DFT results

According to DFT-LDA, trigonal ordered Si0.5Ge0.375Sn0.125 in P3m1 has a density of electronic states g(E) within roughly 0.4 eV on either side of the Fermi level of 0.086 states/eV per atom.
According to HSE06@PBE, rhombohedral LiBiCl6 in R-3 has a theoretical largest spacing between adjacent energy levels near the Fermi level of 4.760 eV and a theoretical ε(lowest unoccupied) − ε(highest occupied) of 1.754 eV.
At the DFT (PBE) level, a Ga atom occupying a Cd lattice site in trigonal ordered Cd0.5Hg0.5Se in P3m1 (sublattice concentration 1/9) (remark: doubtful: it includes the strain energy of another functional's geometry) shows a substitution energy of 0.51 eV.
At the rSCAN level, tetragonal Sr2TiNbO6 in P4/mmm shows a density of electronic states g(E) within roughly 0.4 eV on either side of the Fermi level of 0.217 states/eV per atom.
According to Stillinger-Weber (force field), rhombohedral ordered Hg0.5Zn0.5Se0.5Te0.5 in R3m has a lowest optical phonon frequency at Γ (imaginary shown as negative) of 56.52 cm-1.
At the LAK level, rhombohedral ordered Mg0.2Cd0.8Se0.6Te0.4 in R3m shows a theoretical energy gap of 1.05 eV.
At the DFT (PBE) level, the (100) surface of Nb2CN in Imm2 (4.5 Å film) shows a vacuum work function of 3.90 eV.
According to r2SCAN meta-GGA, a sheet of α-PbO in P4/nmm (1 layer) (remark: doubtful: it includes the strain energy of another functional's geometry) has a formation energy of -1.25 eV per atom.
As measured, SiO2 (P3221) has a volume of 12.56 Å³/atom (diffraction). At the DFT (PBEsol) level, SiO2 in Pna21 shows a V/N of 15.1 Å^3/atom.
At the PBE+D3(BJ) level, a film, in (0001) orientation, of carbon dioxide (~8 Å thick, outermost O replaced by Se) shows an electron affinity (EA) of 3.17 eV.
At the DFT (PBE) level, the (100) surface of Co3Ag in I4/mmm (3.7 Å film) shows a surface energy per unit area of 1.39 J m-2.
At the HSE06 hybrid DFT level, the (010) surface plane of monoclinic ordered Cd0.5Zn0.5O in Cm (6.8-Å-thick slab) shows a theoretical minimum vertical band gap of 2.286 eV.
According to PET-MAD-S 1.6 (machine-learned potential), orthorhombic In4AsN2Sb in Pmm2 (remark: doubtful: the cell and its end members may not have kept one structure) has a mixing energy relative to In4As3Sb and In4N3Sb in the Pmm2 structure of 116.0 meV/atom.
At the PET-OMat-S (machine-learned potential) level, Ni6Cu2AgIn3 in P-6m2 shows a compression modulus of 112 GPa.
At the DFT (PBEsol) level, a neutral In-on-Cu antisite in AgCuIn4 in I422 (24-atom cell, from the pure elements) shows a formation energy of 0.43 eV.
At the PET-OMat-S (machine-learned potential) level, a neutral W interstitial in WP in P-6m2 (36-atom cell, W-rich) shows a formation energy of 8.34 eV.